Computed values

[DFT (PBE)] Ni4B3 (Pnma): ΔH_f = -0.28 eV per atom [lab value: formation enthalpy -179.1 kJ/mol (orthorhombic, 298 K)]
[vdW-DF2] copper diphosphide (P21/c) (remark: it relaxed far from the starting structure): ΔH_f = -0.10 eV per atom [lab value: formation enthalpy -121 kJ/mol (298.15 K)]
[MACE-MPA-0 (a learned potential that was trained on PBE), at its own relaxed structure and not DFT's] distorted-rutile niobium dioxide (I41/a): ΔH_f = -2.38 eV per atom [lab value: formation enthalpy -796 kJ/mol (298 K, thermochemical tables)]
[RPA] gallium nitride, r²SCAN-relaxed geometry: ΔH_f = -0.64 eV per atom [lab value: formation enthalpy -160 kJ/mol (298 K, thermochemical tables)]
[BEEF-vdW] cerium ruthenium silicide (CeRu2Si2) (I4/mmm): ΔH_f = -0.85 eV per atom
[HSEsol] chromium(II) chloride (Pnnm): ΔH_f = -1.47 eV per atom [lab value: formation enthalpy -94.56 kcal/mol (298 K)]
[r2SCAN-L] beta-GeS2 (P21/c): ΔH_f = -0.38 eV per atom [lab value: formation enthalpy -125 kJ/mol (at 298 K, by fluorine bomb calorimetry)]
[revPBE] SmPd2Al3 intermetallic (P6/mmm): ΔH_f = -0.84 eV per atom
[rev-vdW-DF2] wurtzite AlN (P63mc): ΔH_f = -1.57 eV per atom [lab value: formation enthalpy -318 kJ/mol (hexagonal, 298 K)]
[DFT (PBE)] orthorhombic VIr: ΔH_f = -0.53 eV per atom
[DFT (PBE)] cesium mercury tin sulfide (Cs2HgSn3S8) (P212121): ΔH_f = -0.62 eV per atom
[vdW-DF2] KCu4AsS4 (P21) (remark: it relaxed far from the starting structure): ΔH_f = -0.47 eV per atom
[r2SCAN+D4] half-Heusler MnPtSn (F-43m): ΔH_f = -0.55 eV per atom
[vdW-DF2] rock-salt sodium bromide (Fm-3m): ΔH_f = -1.72 eV per atom [lab value: formation enthalpy -359.9 kJ/mol (298 K, thermochemical tables)]
[r2SCAN+D3] YAu2 intermetallic (I4/mmm): ΔH_f = -0.92 eV per atom [lab value: formation enthalpy -253.8 kJ/mol (high-temperature direct synthesis calorimetry)]
[revPBE] cesium gadolinium zinc telluride (CsGdZnTe3) (Cmcm): ΔH_f = -1.14 eV per atom
[r2SCAN+D4] Na2Ti2As2O (I4/mmm): ΔH_f = -1.44 eV per atom
[BLYP] barium tin sulfide (BaSn2S5) (Pccn): ΔH_f = -0.82 eV per atom
[DFT (LDA)] cesium arsenide (P63cm): ΔH_f = -0.38 eV per atom
[r2SCAN+D3] Ni3Sn4 (C2/m): ΔH_f = -0.21 eV per atom [lab value: formation enthalpy -168 kJ/mol, or -0.2487 eV/atom (solution calorimetry in liquid tin)]
[r2SCANh] strontium thiogallate (Fddd): ΔH_f = -1.41 eV per atom
[DFT (r2SCAN)] TlCuSe2 (I-42d): ΔH_f = -0.30 eV per atom [lab value: formation enthalpy -98 kJ/mol (at 298 K, by electromotive force measurements)]
[DFT (r2SCAN)] Ti2GeC MAX phase (P63/mmc): ΔH_f = -0.89 eV per atom
[DFT (r2SCAN)] L10 PtHg: ΔH_f = -0.01 eV per atom
[DFT (r2SCAN)] HfAu (P4/nmm): ΔH_f = -0.59 eV per atom
[optB88-vdW] Ba6BiB3S12 (P21/c): ΔH_f = -1.57 eV per atom
[optB86b-vdW] La3CuGeSe7 (P63): ΔH_f = -1.45 eV per atom
[rVV10] potassium hydroxide (P21/c): ΔH_f = -1.46 eV per atom [lab value: KOH (P21/m): formation enthalpy -102 kcal/mol, or -1.474 eV/atom (298 K)]
[RPBE] chalcopyrite CuAlS2 (I-42d): ΔH_f = -0.76 eV per atom
[optB88-vdW] GaMo4S8 (F-43m): ΔH_f = -0.88 eV per atom
[r2SCAN+rVV10] B1 lithium hydride: ΔH_f = -0.48 eV per atom [lab value: formation enthalpy -90.64 kJ/mol, or -0.4697 eV/atom (298 K, calorimetric)]
[vdW-DF3-opt2] L21 Ru2TiSn: ΔH_f = -0.56 eV per atom